{"compound": "V2SrP4O14", "space_group": "No. 2", "method": "DFT (r2SCAN)", "net magnetic moment μ [μB/atom]": 0.19}
{"compound": "Mn2LaGe2", "space_group": "No. 139", "system": "(001) in-plane biaxial strain of -4.5%", "method": "DFT-PBEsol", "net magnetic moment μ [μB/atom]": 0.81, "observed": "unstrained Mn2LaGe2 (ThCr2Si2 type, I4/mmm): saturation moment per atom = 0.6 μB (powder, 4.2 K, at 20 kOe, Faraday method)"}
{"compound": "InZnEu6", "space_group": "No. 187", "method": "DFT (r2SCAN)", "net magnetic moment μ [μB/atom]": 5.74}
{"compound": "TbTe2", "space_group": "No. 129", "method": "WC", "net magnetic moment μ [μB/atom]": 1.93}
{"compound": "L10 FeNi", "space_group": "No. 123", "system": "P = 5 GPa", "method": "DFT (r2SCAN)", "net magnetic moment μ [μB/atom]": 1.78, "observed": "Fe0.5Ni0.5 (alloy, Fm-3m) at ambient pressure: saturation moment per atom = 1.56 μB (single crystal, 300 K, disordered, volume magnetization)"}
{"compound": "ZnFeGa4O8", "space_group": "F-43m", "system": "at 9 GPa", "method": "revTPSS", "net magnetic moment μ [μB/atom]": 0.29}
{"compound": "Ti3VO8", "space_group": "P-4m2", "system": "+3% uniaxial strain along [001]", "method": "DFT-PBE", "net magnetic moment μ [μB/atom]": 0.08}
{"compound": "MnPtSb", "space_group": "F-43m", "method": "DFT (LDA)", "net magnetic moment μ [μB/atom]": 1.34, "observed": "saturation moment per atom = 1.38 μB"}
{"compound": "CrMn2GaN", "space_group": "P4/mmm", "system": "-1% biaxial strain in the (001) plane", "method": "DFT (LDA)", "net magnetic moment μ [μB/atom]": 0.38}
{"compound": "CdFe6Sb4", "space_group": "No. 187", "method": "DFT-PBE", "net magnetic moment μ [μB/atom]": 1.21}
{"compound": "Ni2Ca4O7", "space_group": "No. 64", "method": "DFT (r2SCAN)", "net magnetic moment μ [μB/atom]": 0.15}
{"compound": "ramsdellite MnO2", "method": "PBE+D3(BJ)", "remark": "not the ground state", "net magnetic moment μ [μB/atom]": 1.00}
{"compound": "Ta3MnLi2O8", "space_group": "No. 160", "system": "+3% [0001] uniaxial strain", "method": "rSCAN", "net magnetic moment μ [μB/atom]": 0.33}
{"compound": "AlVC2", "space_group": "P3m1", "method": "SCAN", "net magnetic moment μ [μB/atom]": 0.04}
{"compound": "NiVSbO6", "space_group": "Cc", "method": "RPBE", "remark": "not the ground state", "net magnetic moment μ [μB/atom]": 0.22}
{"compound": "VCuGe2O6", "space_group": "No. 15", "method": "DFT (r2SCAN)", "net magnetic moment μ [μB/atom]": 0.00}
{"compound": "AlCo2W", "space_group": "No. 225", "method": "DFT-PBE", "net magnetic moment μ [μB/atom]": 0.52}
{"compound": "MnFeCoPd", "space_group": "Amm2", "system": "+3% biaxial strain in the (001) plane, other dimensions held", "method": "DFT-PBE", "net magnetic moment μ [μB/atom]": 2.22}
{"compound": "Al2Mn3La3C2", "space_group": "No. 115", "system": "P = 12 GPa", "method": "DFT (LDA)", "net magnetic moment μ [μB/atom]": 0.56}
{"compound": "BiCo2AgO4", "space_group": "No. 129", "method": "DFT (r2SCAN)", "net magnetic moment μ [μB/atom]": 0.00}
{"compound": "Mn2AsBr", "space_group": "P3m1", "system": "at 4 GPa", "method": "DFT (LDA)", "net magnetic moment μ [μB/atom]": 0.01}
{"compound": "L12 Fe3Pt", "space_group": "Pm-3m", "method": "DFT-PBEsol", "net magnetic moment μ [μB/atom]": 2.04, "observed": "saturation moment per atom = 2.2 μB (Cu3Au (L1_2) type, ordered, extrapolated to 0 K, magnetization)"}
{"compound": "PbCdNiFe", "space_group": "No. 99", "method": "WC", "net magnetic moment μ [μB/atom]": 0.65}
{"compound": "NiCoFe", "space_group": "No. 156", "system": "cell parameters taken from FeCoPd", "method": "DFT-PBEsol", "net magnetic moment μ [μB/atom]": 1.68, "observed": "unstrained Fe0.3333Co0.3333Ni0.3333 (alloy, Fm-3m): saturation moment per atom = 1.7 μB (5 K, SQUID magnetometry)"}
{"compound": "Ba2LaRuO6", "space_group": "R-3", "system": "at 2.5 GPa", "method": "DFT-PBE", "net magnetic moment μ [μB/atom]": 0.30}
{"compound": "NiBr2", "system": "sheet, on the lattice of NiCl2", "method": "PW91+U", "net magnetic moment μ [μB/atom]": 0.67}
{"compound": "AlFe3", "space_group": "No. 221", "system": "P = 12 GPa", "method": "revTPSS", "net magnetic moment μ [μB/atom]": 1.68, "observed": "AlFe3 (Fm-3m) at ambient pressure: saturation moment per atom = 1.3 μB"}
{"compound": "VMnO2S2", "space_group": "No. 6", "method": "DFT (r2SCAN)", "net magnetic moment μ [μB/atom]": 0.68}
{"compound": "α-MnNaO2", "method": "PBE+U", "remark": "not the ground state", "net magnetic moment μ [μB/atom]": 1.00}
{"compound": "Hf2ZrCr2N5", "space_group": "I4/mmm", "system": "on the lattice of Hf2ZrTi2N5", "method": "rSCAN", "net magnetic moment μ [μB/atom]": 0.60}
{"compound": "NbVO4", "space_group": "No. 65", "system": "(010) in-plane biaxial strain of +3%", "method": "vdW-DF-cx", "net magnetic moment μ [μB/atom]": 0.32}
{"compound": "PtFe2Ru", "space_group": "No. 123", "system": "(001) in-plane biaxial strain of +1%", "method": "DFT (LDA)", "net magnetic moment μ [μB/atom]": 0.00}